First-principles data

Formula; Space group; Case; expt.; Functional; Remark; Result
ScAgS2; P-42_1m, No. 113; -; -; DFT (r2SCAN); -; "orientationally averaged effective hole mass (harmonic average) 0.595 mₑ; arithmetic mean of the Voigt and Reuss shear moduli 35.72 GPa; Hill Young's modulus EH 92.63 GPa; c11 115.7 GPa; c12 48.76 GPa"
PtNiGe2Si2; R-3m, No. 166; -; -; DFT (PBEsol); without LO-TO splitting; ω_max(Γ) 301 cm^-1
NaLi2AsBr6; R-3; -; -; DFT (PBEsol); -; bulk modulus B 15 GPa
Pb3Sn2S4Se; R3m; -; -; DFT (r2SCAN); without LO-TO splitting; ω_max(Γ) 234 cm^-1
YAgPb2S4; P2/m, No. 10; -; -; r2SCAN+rVV10+SOC; -; E_form -1.1 eV per atom
CsRbHfCl2I4; Cm, No. 8; -; -; DFT (PBEsol); doubtful; orientationally averaged effective hole mass (harmonic average) 1.216 mₑ
O; Cmcm, No. 63; at 1.5 GPa; -; r2SCAN+D4; -; cell volume per atom 11 Å^3/atom
MgLaNS; P4/mmm; -; -; DFT (PBEsol); without LO-TO splitting; ω_max(Γ) 296 cm^-1
ZrRu2Si; Fm-3m, No. 225; -2% uniaxial strain along [001]; -; GW (G0W0 from r2SCAN); -; computed bandgap 0.5 eV
Ac2SeSBr2; P-4m2, No. 115; +0.5% biaxial strain in the (001) plane; -; DFT (PBEsol); without LO-TO splitting; ω_max(Γ) 209 cm^-1
scheelite-type CaMoO4; I4_1/a, No. 88; +1% uniaxial strain along [001]; unstrained CaMoO4 (I41/a): volume 12.98 Å³/atom (diffraction); DFT (LDA); -; cell volume per atom 12 Å^3/atom
Nb3Mn2Ag; P4/mmm, No. 123; -; -; HISS; -; density of states within about 0.4 eV of the Fermi energy 0.541 states/eV per atom
SnGeSTe; R3m; +2.4% biaxial strain in the (0001) plane; -; DFT (PBEsol); -; "a-axis length 4.207 Å; lattice parameter c 19.97 Å; D_calc 5.711 g/cc; avg. NN distance rNN 2.818 Å; distance from sulfur to the closest atom in its first coordination shell 2.770 Å; longest S–neighbour distance in the first coordination sphere 2.928 Å"
elpasolite-type NaK2GaF6; Fm-3m, No. 225; -; -; DFT (LDA); -; cell volume per atom 13 Å^3/atom
orthorhombic CuGeO3; -; +1% biaxial strain in the (001) plane, other dimensions held; -; optB86b-vdW+U; not the ground state; maximum site-projected spin moment 0.762 Bohr magnetons
K3NaSiCN4; Cm; -; -; hybrid DFT (HSE06); doubtful; orientationally averaged effective hole mass (harmonic average) 3.712 mₑ
In2Al3N5; R3m, No. 160; at 10 GPa; -; DFT (PBEsol); without LO-TO splitting; ω_max(Γ) 874 cm^-1
ScGaIn2S6; Pm; on the lattice of ScGaBi2S6; -; DD-RSH-CAM; -; computed smallest direct gap 3.068 eV
CsLi2F3; I4/mmm; -; -; DD-RSH-CAM; -; computed bandgap 12.6 eV
SbS2; C2/m, No. 12; +1% biaxial strain in the (001) plane; -; DD-r2SCANH; -; computed smallest direct gap 1.397 eV
MoSi2-type Zr2Pd; I4/mmm; -; -; DFT (LDA); -; "density of states within about 0.2 eV of the Fermi energy 0.659 states/eV per atom; average vF 4.334 10⁵ m/s"
Nb2C; P-3m1, No. 164; -; -; hybrid DFT (HSE06); -; density of states within about 0.4 eV of the Fermi energy 0.275 states/eV per atom
HgZnTe2; Pmc2_1, No. 26; -; -; DFT (r2SCAN); without LO-TO splitting; ω_max(Γ) 176 cm^-1
Ag3AuSe2; R32, No. 155; -; Ag3AuSe2 (I4132): volume 20.62 Å³/atom (diffraction); DFT (r2SCAN); -; cell volume per atom 26 Å^3/atom